Rb2Pt(CN)4 (Imma): calculated and measured properties

### Volume
| source | value | notes |
|---|---|---|
| expt. | 21.08 Å³/atom | diffraction |
| HSE | 22.15 Å³/atom | calculated |
| r²SCAN | 21.1 Å³/atom | calculated |
| r2SCAN+rVV10 | 20.28 Å³/atom | calculated |